First-principles data

In experiments on NaMgF3 (Pnma), the volume is 11.23 Å³/atom (225 K, diffraction). At the the RPA on the volume (on PBEsol's orbitals) level, NaMgF3 (space group Cmcm) shows a V_0 (RPA) of 10.98 Å3/atom.